First-principles data

crystal & symmetry & system & functional & remark & cell volume per atom [Å³ per atom] & experiment \\
\hline
monoclinic V$_{2}$O$_{4}$Se & C2/m & pressure: 6 GPa & WC & - & 16.9 & - \\
cubic GeTe & - & - & CHGNet 0.3.0 (machine-learned potential) & - & 27.2 & volume = 26.81 Å³/atom (diffraction) \\
rhombohedral IrCo & R-3m & uniaxial strain ∥ [11-20]: +0.8% & DFT (PBE) & not the ground state & 13.0 & - \\
orthorhombic Ta$_{3}$Ti & Cmmm & - & PET-MAD-S 1.6 (machine-learned potential) & - & 17.9 & - \\